DFT results

[DFT (PBE)] AuAg₂In [P3m1]: V/N = 19.4 Å3/atom
[MACE-MPA-0 (machine-learned potential)] fcc Pd: V/N = 15.5 Å3/atom; vs experimental value: volume = 14.75 Å³/atom (diffraction)
[DFT (PBEsol)] AgCuAu [I4mm], at 16 GPa: V/N = 13.9 Å3/atom
[SCAN] AuCu I: V/N = 14.1 Å3/atom; vs experimental value: volume = 14.39 Å³/atom (diffraction)
[MACE-MPA-0 (machine-learned potential)] SrCuOTe [Cmcm] (remark: doubtful: it relaxed to a cell whose proportions differ from the given one's by over 8%): V/N = 25.7 Å3/atom
[PET-OMat-S (machine-learned potential)] Ba3SrBi2 [Immm], -0.75% biaxial strain in the (010) plane: V/N = 44.9 Å3/atom
[optB88-vdW] HfNb₂N₃ [P3̄m1]: V/N = 11.1 Å3/atom
[PET-OMAD-S (machine-learned potential)] Nb₂Cr₂CN [P4mm], (001) biaxial strain, ε = -0.75%: V/N = 11.0 Å3/atom
[DFT (PBE)] SC16 GaAs: V/N = 21.9 Å3/atom; vs experimental value: GaAs (F-43m): volume = 22.59 Å³/atom (diffraction)
[PET-OMat-S (machine-learned potential)] Ga₄Cl₇ [R3̄m], at a pressure of 2 GPa: V/N = 25.6 Å3/atom
[DFT (PBEsol)] MgAl [R3̄m]: V/N = 19.1 Å3/atom
[LAK] HfO₂ [P4₂/nmc]: V/N = 11.3 Å3/atom; vs experimental value: HfO2 (P21/c): volume = 11.53 Å³/atom (diffraction)
[SevenNet-l3i5 (machine-learned potential)] HfNbCrN3 [P3m1], +2% uniaxial strain along [0001]: V/N = 10.5 Å3/atom
[DFT (PBEsol)] VRuNb₂O₈ [Immm], (001) biaxial strain, ε = +1% (remark: doubtful): V/N = 11.1 Å3/atom
[PET-OMat-S (machine-learned potential)] PbIn₂ZrO₆ [R32]: V/N = 14.1 Å3/atom
[DFT (PBEsol)] rocksalt MgSe [Fm3̄m]: V/N = 20.2 Å3/atom
[SevenNet-0 (machine-learned potential)] B4 ZnO, (0001) biaxial strain, ε = +1.5%: V/N = 12.6 Å3/atom; vs experimental value: unstrained ZnO (P63mc): volume = 11.90 Å³/atom (293 K, diffraction)
[rev-vdW-DF2] TiTaC₂ [Pmmn]: V/N = 10.6 Å3/atom
[DFT-LDA] ordered Ga₀.₇₅Al₀.₂₅As [P3m1], at a pressure of 3 GPa: V/N = 21.4 Å3/atom
[r2SCAN meta-GGA] Ta₅MoN₆ [P6̄m2]: V/N = 10.7 Å3/atom
[PET-MAD-S 1.6 (machine-learned potential)] YHf₂Zr [Pmm2], +2.4% uniaxial strain parallel to [001]: V/N = 25.0 Å3/atom
[rigid-ion Morse (force field)] ordered Ba₀.₅Sr₀.₅O [Imma], C2/m ordering: V/N = 18.9 Å3/atom
[DFT (PBEsol)] KLiNb₂O₆ [R32], at a pressure of 6 GPa: V/N = 11.4 Å3/atom
[PBE+D3(BJ)] In₄Ga₄SSe₇ [P3m1], (0001) biaxial strain, ε = +0.75%: V/N = 26.7 Å3/atom